According to MS1, Al2C4Ta3Zr3 [P3m1] has a density of states within about 0.4 eV of the Fermi level of 0.308 states/eV per atom. At the SCAN0 level, Bi2Cs2Ni [Cmcm] shows a computed band gap of 1.68 eV. According to DFT-r2SCAN, a Zn dopant on a Pt site (Zn_Pt) (4-fold site) in AlGa2Pt4Y [R-3m] (on 1 of 16 sublattice sites) has a substitution energy of 1.82 eV. According to LDA+U, Mg substituting for Mn in MnSnF6 [P-1] (1 in 4) has a net spin moment of the cell of 5 μB and a largest spin moment on one atom of 4.659 μB. At the DFT-r2SCAN level, Hf2PtW [Cmmm] shows an elastic Debye temperature of 257.8 K. At the DFT-r2SCAN level, O6Ru2Sr [P6_3/mcm] (remark: without LO-TO splitting) shows a top optical phonon of 663 cm⁻¹. Measurements on O6Ru2Sr (layered hexagonal, Ru honeycomb, P-31m) find a highest zone-centre phonon of 632.5 cm⁻¹ (powder, 300 K, polarized Raman). At the DFT-r2SCAN level, Pd6Ga8Al [R-3] shows a lattice constant a of 7.348 Å, a lattice constant c of 15.51 Å, a density of 8.403 g/cm³, a mean distance to the nearest neighbour of 2.533 Å and a shortest distance between two atoms of 2.524 Å. At the M06-2X level, an Au dopant on an Ag site (Au_Ag) in Ag3K2RbSb2 [R-3m] (on 1 of 12 sublattice sites) shows a computed widest gap near the Fermi level of 3.528 eV and a computed gap between filled and empty levels of 3.528 eV. At the DFT-PBEsol level, H6Na2Pd [Fm-3m] (remark: without LO-TO splitting) shows a top optical phonon of 1965 cm⁻¹. At the DFT (LDA) level, half-Heusler GePtTi [F-43m] shows a computed widest gap near the Fermi level of 0.847 eV and a computed gap between filled and empty levels of 0.847 eV. According to DFT-HSE06, HfCuAl5 [P4/mmm] has a density of states within about 0.4 eV of the Fermi level of 0.338 states/eV per atom. According to DFT-PBEsol, F substituting for B (site 2 of 6) in Na3B20 [P2/m] (1 in 40) has a substitution energy of 0.62 eV. At the DFT-HSE06 level, the Cu2PdY4Zn(11-20) surface [R-3m] (film thickness 4.9 Å) shows a computed band gap of 0.00 eV. According to DFT-r2SCAN, a Ti dopant on a Zr site (Ti_Zr) in CoSiZr [Pnma] (on 1 of 8 sublattice sites) has a lattice constant a of 6.418 Å, a lattice constant b of 3.828 Å, a lattice constant c of 7.040 Å, a mean distance from the doped site to its 16 nearest neighbours of 2.949 Å and a change in volume per atom of -1.494 %. According to SevenNet-l3i5 (machine-learned potential), Cu3NiPt2 [C2/m] has a volume of 13.0 Å³ per atom. At the PET-MAD-S 1.6 (machine-learned potential) level, CaMg2NZn [P4/mmm] shows a shear modulus (Hill average) of 47.09 GPa, a Young's modulus (Hill average) of 114.2 GPa, a highest zone-centre vibration of the computed cell of 481.4 cm⁻¹, a Poisson's ratio (Hill average) of 0.213, a longitudinal speed of sound in a polycrystal of 6.397 km/s and a transverse speed of sound in a polycrystal of 3.863 km/s. At the DFT-HSE06 level, the Bi(0001) surface [P6_3/mmc] (film thickness 10.4 Å) (remark: doubtful: it includes the strain energy of another functional's geometry) shows a surface energy of 0.27 J/m². Experiment gives Bi (phase not stated) a mean surface energy of 0.5 J/m² (513 K). At the r²SCAN+D3(BJ) level, a neutral Br interstitial (Br_i) in Br4ORbV [C2] (28-atom host supercell) shows a net spin moment of the cell of 1 μB. At the DFT (LDA) level, the Al3AsPSb(110) surface [C222_1] (film thickness 11.0 Å) shows an electron affinity of 4.27 eV. At the DFT-r2SCAN level, a Si dopant on an Al site (Si_Al) in AlZn7 [Fm-3m] (on 1 of 4 sublattice sites) (remark: doubtful) shows a substitution energy of 0.77 eV. At the DFT-PBEsol level, Ba3InO9Sb2 [P-3m1] shows a density of states within about 0.4 eV of the Fermi level of 0.057 states/eV per atom. At the DFT-HSE06 level, Cd4ZnTe5 [I-4] shows a computed smallest direct gap of 1.603 eV. In experiments on Cd4ZnTe5 (alloy, F-43m), the band gap is 1.57 eV (300 K, optical transmission cut-on). According to MACE-MPA-0 (machine-learned potential), MnNi2 [I4_1/amd] has an elastic constant C44 of 117.0 GPa, a Poisson's ratio (Hill average) of 0.271, a longitudinal speed of sound in a polycrystal of 5.825 km/s, a transverse speed of sound in a polycrystal of 3.265 km/s and an elastic Debye temperature of 476.3 K. According to DFT-HSE06, a neutral W-site vacancy (V_W) in Ni2W [P6/mmm] (36-atom host supercell) has a density of states within about 0.4 eV of the Fermi level of 0.642 states/eV per atom.